| Crystal | Space group | Case | Functional | Result | measured |
|---|---|---|---|---|---|
| ordered Mg2Si0.5Ge0.5O4 | F-43m, No. 216 | +1.5% biaxial strain in the (001) plane | HSE12s | computed E_g (direct) 6.237 eV | - |
| N2O | Pnma, No. 62 | at 8 GPa | DD-RSH-CAM | computed E_g (direct) 9.992 eV | - |
| hexagonal Li3Sb | P6_3/mmc, No. 194 | +1.2% biaxial strain in the (0001) plane | GW (G0W0@PBEsol) | computed E_g (direct) 2.601 eV | Li3Sb (Fm-3m): smallest direct gap = 3.1 eV (film, optical) |
| KLaBr4 | P4/mmm | - | PBEsol | computed E_g (direct) 2.903 eV | - |
| CaAuF5 | P-1, No. 2 | - | PBEsol | computed E_g (direct) 2.563 eV | - |
| BeZnTe2 | Pm, No. 6 | - | TPSSh | computed E_g (direct) 2.634 eV | - |
| Ta4Ir5P5 | I-4 | at 4 GPa | PBE0-1/3 | computed E_g (direct) 2.976 eV | - |
| BaAl2ZrO6 | P2_1/c, No. 14 | at 5 GPa | vdW-DF-C09 | computed E_g (direct) 4.005 eV | - |
| C22H14N2 | P2_1/c, No. 14 | - | HSE06+D3(BJ) | computed E_g (direct) 2.880 eV | - |
| C2H6Se6 | P2_1/c, No. 14 | -1.5% uniaxial strain along [010] | HSE06+D3 | computed E_g (direct) 1.404 eV; E_strain 0.119 meV/atom; uniaxial stress (tension positive) -0.048 GPa | - |
| Na4UO5 | I4/m, No. 87 | +2.25% uniaxial strain along [001], other dimensions held | MGGAC | computed E_g (direct) 2.278 eV | - |
| layered hexagonal MgMoN2 | - | - | PBE0@PBE | computed E_g (direct) 2.997 eV | - |
| InSb | - | -1.6% biaxial strain in the (110) plane | HSE06 | computed E_g (direct) 0.405 eV; E_strain 5.790 meV/atom; direction-averaged in-plane stress σ_ip (positive for tension) -1.546 GPa | unstrained InSb (sphalerite, F-43m): band gap = 0.17 eV (300 K, direct) |
| C14H8Se2 | P21/c | at 6 GPa | r2SCAN+D3(BJ) | computed E_g (direct) 2.478 eV | - |
| ordered CaAlSi0.5Ge0.5O4F | C2, No. 5 | - | HSE06 | computed E_g (direct) 6.607 eV; G_H 74.94 GPa; Hill-averaged Young's modulus 188.3 GPa; ν_VRH 0.256; aggregate compressional wave velocity V_P 7.824 km/s; speed of sound (shear waves, polycrystal) 4.481 km/s | - |
| ordered Cd0.5Zn0.5O | P3m1, No. 156 | +1% uniaxial strain along [1-100], other dimensions held | HSE06 | computed E_g (direct) 1.295 eV | - |